Simulation summary

crystal  symmetry  system  functional  largest atomic spin magnetic moment [μ_B]  experimental value
nickel chloride  P63mc, #186  -  DFT (LDA)  1.412  NiCl2 (R-3m): ordered moment = 2.11 μB (for Ni)
Ba1 Mn1 O6 Pt1  P312, #149  (11-20)-oriented surface, 7.7 Å slab  LDA+U  2.915  -
α-nickel molybdate  C2/m, #12  -  TASK  1.678  ordered moment = 1.45 μB (for Ni, 1.5 K, neutron powder diffraction)
Cr5 Se8 Tl1  P-1, #2  -  DFT-PBEsol  2.900  -